Simulation summary

BiSbTe3 (C2/m), 2D sheet, 2-layer | PBEsol+D3(BJ) | calculated band gap 0.40 eV
CaMg3Te8 (R-3) | GGA-PBEsol (remark: doubtful) | mean electron mass 0.56 electron masses
Au2InGa2 (P63/mmc), point defect Cd_{Ga}, doped with 25% cadmium | r²SCAN | density of states within about 0.4 eV of the Fermi level 0.337 states/eV per atom
ordered In0.5Ga0.5S (P-3m1), 2D sheet, 2-layer | r2SCAN+D3(BJ) | ionization potential 6.50 eV
SiGeO4 (I41md) | HSE06@PBE | calculated band gap 5.31 eV
ordered Ta0.25Nb0.75C (C2/m), point defect H_{C} (next to 4 Nb and 2 Ta), doped with 25% hydrogen | GGA-PBE | density of states within about 0.4 eV of the Fermi level 0.312 states/eV per atom
zinc-blende CdS (F-43m), (110) surface plane, 14.6 Å thick layer | PBE0@PBE | calculated smallest direct gap 2.952 eV [experiment: bulk CdS (F-43m): band gap = 2.5 eV]
GaAl2 (C2/m), neutral Ga-on-Al antisite (next to 6 Al and 6 Ga), 36-atom cell, Ga-rich | PET-OMAD-S (machine-learned potential) | defect formation energy 0.07 eV
Al2TaNbN4O2 (P1) | GGA-PBE | calculated widest gap near the Fermi level 2.866 eV | calculated gap between filled and empty levels 2.866 eV
Mo2S3Se (P3m1) | r2SCAN0 | calculated widest gap near the Fermi level 2.033 eV | calculated gap between filled and empty levels 2.033 eV [experiment: Mo2S3Se (alloy, P63/mmc): optical gap = 1.79 eV (1 layer, photoluminescence)]
T2-MgAl2C2 (P-3m1), (10-11) surface, 5.2 Å film | GGA-PBE | ionization potential 3.63 eV
ordered ZrSn0.5Ge0.5O4 (I-42m) | revPBE | mean electron mass 0.39 electron masses
ordered Mg0.25Zn0.75S0.5Se0.5 (P3m1), (11-20) surface plane, 3.9 Å thick layer | HSE06@PBE | calculated smallest direct gap 4.058 eV
CoSBr, 2D sheet | GGA-PBEsol | density of states within about 0.4 eV of the Fermi level 0.393 states/eV per atom
Ta2TiC3 (Immm), (001) surface, 14.1 Å film | GGA-PBE | surface energy 3.59 J/m²
TaGe2 (P6222), (0001) surface, 6.7 Å film | rev-vdW-DF2 | density of states within about 0.2 eV of the Fermi level 0.946 states/eV per atom
ZnTe (F-43m) | GGA-PBE | volume 29.5 Å³ per atom [experiment: volume = 28.22 Å³/atom (diffraction)]
WIr3O8 (Cmmm), neutral point defect V_{O} (site 3 of 3), supercell size: 24 atoms, reference: pure elements | r2SCAN+rVV10 (remark: doubtful: it includes the strain energy of another functional's geometry) | defect formation energy 4.59 eV
TiVO4 (P21) | WC | energy of formation -2.84 eV per atom
ordered Li2Se0.25S0.75 (Pm-3m) | GGA-PBE | mean electronic relative permittivity 3.970 | long-wavelength refractive index (mean over directions) 1.992 | birefringence (extraordinary less ordinary index) 0.000
Fe2CoNi (P4/mmm), (110) surface, 8.1 Å film | DFT-LDA (remark: doubtful: the cells may differ in a second way, such as a distortion that only some of them made, so their differences needn't come from the stated change) | surface energy 2.42 J/m²
InGa2Sb3 (I-4m2) | GGA-PBEsol | calculated band gap 0.00 eV
MgZnO2 (P3m1) | HSE | calculated smallest direct gap 3.517 eV [experiment: MgZnO2 (alloy, P63mc): band gap = 4.5 eV (film)]
ordered GeS0.5Te0.5 (Cm), (010) surface plane, 8.0 Å thick layer | PBE0@PBE | calculated smallest direct gap 1.878 eV